We ran r2SCAN on KNaSe (Pnma, orthorhombic) and found that its shear modulus is 14.6 GPa and its Young's modulus is 36 GPa. We ran r2SCAN on LiMn$_{3}$N (Pm$\bar{3}$m, cubic) and found that its density is 4.93 g/cm³, its cohesive energy is 3.48 eV/atom and its states at Fermi level is 0.47 per eV per atom. We ran r2SCAN on Li$_{2}$MoO$_{4}$ (Pc, monoclinic) (nonmagnetic calculation) and found that its shear modulus is 17 GPa and its Young's modulus is 44 GPa. When Rb$_{2}$TlAuS$_{2}$ (C2, monoclinic) is calculated with r2SCAN+rVV10, the calculated band gap is 2.2 eV. We ran r2SCANh on Fe$_{2}$O(AsO$_{4}$) (I4$_{1}$/amd, tetragonal) and found that its volume is 12 Å³ per atom. When Cs$_{2}$PtO$_{2}$ (Immm, orthorhombic) is calculated with r2SCAN, the formation energy is -1.1 eV per atom. When Mn$_{4}$NiPt$_{3}$ (P4/mmm, tetragonal) is calculated with PBE, the magnetic moment is 0.0 μB per atom. We ran r2SCAN+U on Ba$_{2}$NiTaO$_{6}$ (R$\bar{3}$m, rhombohedral) and found that its density is 7.26 g/cm³ and its energy above competing phases is 31 meV/atom. We ran optB86b-vdW on LiTlF4 (I41/a) and found that its formation energy is -2.3 eV per atom. We ran HSE06 on CuSi$_{2}$P$_{3}$ (Imm2, orthorhombic) and found that its magnetic moment is 0.0 μB per atom. We ran the learned potential PET-MAD, at its own relaxed structure and not DFT's on MoP$_{2}$O$_{8}$ (P1, triclinic) and found that its volume in a learned potential, at its own relaxed structure is 14.54 Å³ per atom, its formation energy in a learned potential, at its own relaxed structures is -2.121 eV per atom and its energy above rivals in a learned potential, at its own relaxed structures is 52 meV per atom. When GdMg (P4/mmm, tetragonal) is calculated with r2SCAN, the volume is 28 Å³ per atom. As measured, GdMg (Pm-3m) has a volume of 27.96 Å³/atom (diffraction). We ran r2SCAN on La2CeAs3 (I4/mmm) (remark: the magnetic order is undecided) and found that its largest atomic moment is 0.94 μB, its magnetisation is 0.06 T, its size of the spin polarisation at Fermi level is 81 % and its lead of parallel spins over the best other order is -1 meV per magnetic atom. We ran r2SCAN on Ba$_{2}$AuSb (Fm$\bar{3}$m, cubic) and found that its formation energy is -1.1 eV per atom. We ran PBE0 on RbTeF$_{5}$ (I4mm, tetragonal) and found that its formation energy is -2.4 eV per atom. When FeGaCrO$_{6}$ (I2$_{1}$2$_{1}$2$_{1}$, orthorhombic) is calculated with PBE, the formation energy is -1.5 eV per atom.